DFT results

We ran mBEEF on Nb2GaC MAX phase [P63/mmc] (+1.5% biaxial strain in the (0001) plane) and found that its cell volume per atom is 14.5 Å³/atom. When Al3P2As [#156] (uniaxially strained by +1.5% along [1-100]) is calculated with WC, the cell volume per atom is 21.4 Å³/atom. When Cs2FCl [#166] is calculated with HSE06, the cell volume per atom is 34.9 Å³/atom. When Zr2PtS6 [#164] (uniaxially strained by +2% along [1-100]) is calculated with HSE06+D3, the cell volume per atom is 21.8 Å³/atom. When Li3Ta2BiO9 [P-3m1] is calculated with r2SCAN, the cell volume per atom is 12.7 Å³/atom. We ran r2SCAN on YRuSi [#129] and found that its cell volume per atom is 19.2 Å³/atom. When ordered MgBr0.5I1.5 [#6] (uniaxially strained by +3% along [010]) is calculated with HSE06+D3, the cell volume per atom is 33.9 Å³/atom. When ordered In0.75Ga0.25P [#25] is calculated with PBEsol, the cell volume per atom is 24.0 Å³/atom. We ran PBEsol on Ag2Si [#166] and found that its cell volume per atom is 16.8 Å³/atom. When Hf2ZrCN2 [#156] (uniaxially strained by +3% along [11-20]) is calculated with HSE06, the cell volume per atom is 12.2 Å³/atom. When Co6N [P-31m] is calculated with r2SCAN, the cell volume per atom is 10.3 Å³/atom. When SrBeSbH [P3m1] (+1.5% uniaxial strain along [0001]) is calculated with r2SCAN+rVV10, the cell volume per atom is 19.2 Å³/atom. When K2MoOF5 [I4mm] is calculated with PET-OMat-S (machine-learned potential), the cell volume per atom is 18.2 Å³/atom. When FePd7 [#225] is calculated with r2SCAN, the cell volume per atom is 14.7 Å³/atom. We ran PBEsol on Hf2PbC MAX phase (+0.75% (0001) biaxial strain) and found that its cell volume per atom is 17.7 Å³/atom. We ran revTPSS on layered LiMoO2 [R-3m] (at 4 GPa) and found that its cell volume per atom is 8.8 Å³/atom. We ran r2SCAN on Ag2CuSnS4 [I-4] and found that its cell volume per atom is 22.2 Å³/atom. We ran WC on ordered Cd0.25Hg0.25Zn0.5S [#121] and found that its cell volume per atom is 22.0 Å³/atom. When CaBiS2Br [#12] is calculated with MACE-MPA-0 (machine-learned potential), the cell volume per atom is 28.2 Å³/atom. When Li3AlGa2O6 [#162] is calculated with HSE06, the cell volume per atom is 8.7 Å³/atom. When Rb3P [#194] is calculated with LDA, the cell volume per atom is 36.7 Å³/atom. We ran r2SCAN on IrSbTe [#198] and found that its cell volume per atom is 22.3 Å³/atom. When Ta3S2 (Aem2) is measured, the volume is 18.05 Å³/atom (diffraction). We ran optB88-vdW on Ta3S2 [#139] and found that its cell volume per atom is 17.8 Å³/atom. Measurements on CuGaS2 (I-42d) find a volume of 18.75 Å³/atom (diffraction). When CuAu-type CuGaS2 is calculated with PBEsol (remark: doubtful: two programs disagree under PBEsol), the cell volume per atom is 18.3 Å³/atom. When TaAl2 [#63] is calculated with r2SCAN, the cell volume per atom is 16.2 Å³/atom. We ran rVV10 on AsSe2 [#12] and found that its cell volume per atom is 26.5 Å³/atom. When TiWRu2 [#63] is calculated with HSE06, the cell volume per atom is 14.4 Å³/atom. When MgMn3SeTe3 [#5] is calculated with LDA, the cell volume per atom is 26.7 Å³/atom. We ran HSE06 on Sb3AsN4O4 [#1] and found that its cell volume per atom is 19.2 Å³/atom. When BaZn3Al [#107] is calculated with optB88-vdW, the cell volume per atom is 22.4 Å³/atom. We ran HISS on In7NP3As3 [R3m] and found that its cell volume per atom is 24.7 Å³/atom. Experimentally, Au (P63/mmc) has a volume of 17.77 Å³/atom (diffraction). When hcp Au [#194] is calculated with LDA, the cell volume per atom is 16.9 Å³/atom.